Calculated properties

At the r2SCAN+rVV10 with HSE06 band edges level, monolayer BiOCl in contact with Ag (100) (remark: this method failed a lab check: a barrier's change between two contacts, against spectra) shows an n-type SBH of -0.473 eV.
According to r2SCAN with spin–orbit coupling, tetragonal AuPt$_9$Rh$_2$ in P4/mmm, #123 has a magnetocrystalline anisotropy constant of 1.45 MJ/m³, a magnetocrystalline energy of 0.83 meV per magnetic atom, a magnetocrystalline anisotropy field μ₀H_A of 9.6 T, a magnetic hardness parameter √(K/(μ₀M_s²)) of 3.57 and a BH_max limit of 29 kJ/m³.
According to r2SCAN with HSE06 band edges, Zn on Ag's site in AgZnPO4 in P21 (site 2a at 0.04 0 -0.0) (remark: further charges may be stable) has a charge-state transition level (+1/-1) under the CBM of 0.17 eV.
At the r2SCAN+rVV10 shifted to the HSE06 gap level, C22H10N8PtS8 in P-1 shows an α$_{dir}$(589 nm) of 9.5 per μm.
According to r2SCAN with spin–orbit coupling, HfMoO4 in I41/amd has a magnetocrystalline anisotropy constant of 0.27 MJ/m³, a magnetocrystalline energy of 0.11 meV per magnetic atom, a magnetocrystalline anisotropy field μ₀H_A of 1.8 T, a magnetic hardness parameter √(K/(μ₀M_s²)) of 1.57 and a BH_max limit of 28 kJ/m³.
According to r2SCAN with spin–orbit coupling, orthorhombic CoMnP$_2$ in Pmc2$_1$, #26 has a magnetocrystalline anisotropy constant of 0.47 MJ/m³ and a magnetocrystalline energy of 0.14 meV per magnetic atom.
At the G0W0@HSE06 level, K2CuNbS4 in Fddd (on the r2SCAN+rVV10 structure) shows a computed E$_g$^dir of 3.94 eV.
According to r2SCAN+rVV10 shifted to the HSE06 gap, Ta4OTe9I4 in C2/c has a threshold energy for direct absorption of 10 per micrometer of 2.10 eV.
At the r2SCAN with spin–orbit coupling level, La2GaN3 in C2/c shows a relaxation-time-normalized electrical conductivity of the undoped crystal at 900 K of 2.4e-05 ×10¹⁸ per Ω m s.
At the G0W0@r2SCAN, plus r2SCAN's shift by spin-orbit coupling level, β-silver iodide in P6$_3$mc, #186 (on the r2SCAN+rVV10 structure) shows a computed E$_g$^dir of 2.92 eV. When it is measured, the band gap is 2.8 eV.
At the r2SCAN meta-GGA level, the 197Au Mössbauer spectrum of Zr12AuIn3 in P4/mmm shows an Au Mössbauer ΔE$_Q$ of -0.11 mm/s.
According to r2SCAN+rVV10 shifted to the HSE06 gap, C₁₄H₁₁EuN₂O₁₁ in P-1 has a threshold energy for direct absorption of 10 per micrometer of 5.28 eV.
According to r2SCAN+rVV10, HgIn3F3 in P21/m has a V$_{zz}$(Hg) of 24.9 ×10²¹ V/m², a quadrupole asymmetry parameter for mercury of 0.46, a modulus of the mercury nuclear quadrupole coupling e²Qq/h of 233 MHz and a highest Hg NQR frequency of 121 MHz.
At the r2SCAN+rVV10 with HSE06 band edges level, R-3m Bi2Te3(0001) on Pmn21 Cu3PSe4(010) shows an E$_v$(Bi$_2$Te$_3$) - E$_v$(Cu$_3$PSe$_4$) of 0.01 eV and an E$_c$(Bi$_2$Te$_3$) - E$_c$(Cu$_3$PSe$_4$) of -0.98 eV.
According to r2SCAN with HSE06 band edges, the point defect Mo$_{i}$ in triclinic MoNb$_2$O$_8$ in P1, #1 has a number of unpaired electrons (q = +2) of 0.00.
At the r2SCAN with HSE06 band edges level, the point defect Zn$_{i}$ in ilmenite-type zinc metagermanate (in the growth that favours it most) (remark: further charges may be stable) shows a defect formation energy at the valence band maximum (q = +1) of 0.29 eV.
At the r2SCAN meta-GGA level, a-SiO$_2$ with a W$_3$Ru metal gate (remark: a learned potential made the glass) shows a W$_{sep}$ (unrelaxed) of 1.482 J/m^2.
At the r2SCAN with spin–orbit coupling level, orthorhombic Au$_2$Pd$_5$Mn in Pbam, #55 shows a μ$_{orb}$ of Mn (spins ∥ c) of 0.018 μB and a Mn orbital moment for magnetization along the b axis of 0.014 μB.
According to DFT-LDA, cubic rubidium in Im-3m, #229 (remark: from a calculation that gave no moduli) has a C11 of 3.9 GPa, a C12 of 3.4 GPa, a C13 of 3.4 GPa, a C33 of 3.9 GPa, a C44 of 2.4 GPa and a C66 of 2.4 GPa. Experimentally, it has a C11 of 2.96 GPa (bcc), a C12 of 2.44 GPa (bcc) and a C44 of 1.71 GPa (cubic, single crystal, 170 K).
At the r2SCAN with spin–orbit coupling level, Ni2Rh3Pt3 in Pmmm shows a nickel orbital moment m$_{orb}$ for S ∥ a of 0.036 μB and a μ$_{orb}$ of Ni (spins ∥ c) of 0.023 μB.
At the r2SCAN+U level, ScTi2O5 in Cc shows a Sc root mean square displacement (1D RMSD) at 298 K of 0.067 Å, a Ti root mean square displacement (1D RMSD) at 298 K of 0.063 Å and an O root mean square displacement (1D RMSD) at 298 K of 0.074 Å.
At the r2SCAN+rVV10 shifted to the HSE06 gap level, triclinic C$_{14}$H$_9$IN$_2$ in P-1, #2 shows an Abbe no. of 6.3.
At the r2SCAN with spin–orbit coupling level, tetragonal Pt$_2$PdMn in I4/mmm, #139 shows a magnetocrystalline anisotropy constant of 9.30 MJ/m³ and a magnetocrystalline energy of 3.5 meV per magnetic atom.
At the r2SCAN meta-GGA level, monoclinic TiGe$_2$O$_6$ in C2/c, #15 shows a Fröhlich coupling constant α for electrons of 3.64, an electron-polaron binding energy E$_b$ of 295 meV and an effective mass of the hole polaron of 13 m_e.